Simulation summary

orthorhombic Ba2YInSe2S3 [#36] was studied in PBE, where its average volume per atom equals 28.8 Å³ per atom.
Within r2SCAN, monoclinic KNbSe3 [#4] is found to have an average volume per atom of 28.4 Å³ per atom.
rhombohedral CdPdF6 [#148] was studied in r²SCAN+rVV10, where its average volume per atom equals 13.0 Å³ per atom. Measurements on CdPdF6 (R-3) find a volume of 13.40 Å³/atom (diffraction).
Within r²SCAN+rVV10, orthorhombic PbHfCl6 [#38] is found to have an average volume per atom of 23.6 Å³ per atom.
Within r2SCAN, tetragonal LaPO4 [#121] is found to have an average volume per atom of 13.7 Å³ per atom. Experiment gives LaPO4 (P21/c) a volume of 12.66 Å³/atom (diffraction).
Within r²SCAN+rVV10, RbPd2Br5 [C2/c] is found to have an average volume per atom of 28.9 Å³ per atom.
Within r2SCAN, Ti2IrB2 [P4/mbm] is found to have an average volume per atom of 11.1 Å³ per atom.
Within r²SCAN+U, monoclinic CoRhCl6 [#5] is found to have an average volume per atom of 23.2 Å³ per atom.
Within r2SCAN, cubic Cs2WSe4 [#227] is found to have an average volume per atom of 108.7 Å³ per atom.
Within r²SCAN+rVV10, trigonal Cs2VF6 [#164] is found to have an average volume per atom of 17.5 Å³ per atom.
Mg5S4F2 [P-4m2] was studied in PBE, where its average volume per atom equals 16.4 Å³ per atom.
orthorhombic NaIrIn2 [#63] was studied in r2SCAN, where its average volume per atom equals 21.7 Å³ per atom.
Within r2SCAN, α-ZrSi [#62] is found to have an average volume per atom of 17.7 Å³ per atom. In experiments on ZrSi (Pnma), the volume is 17.41 Å³/atom (diffraction).
Within r2SCAN, tetragonal EuSO4 [#88] is found to have an average volume per atom of 12.7 Å³ per atom.
tetragonal Ba3As2 [#127] was studied in PBE, where its average volume per atom equals 36.3 Å³ per atom.
TlCu2Br3 [Cmcm] was studied in r²SCAN+rVV10, where its average volume per atom equals 26.0 Å³ per atom.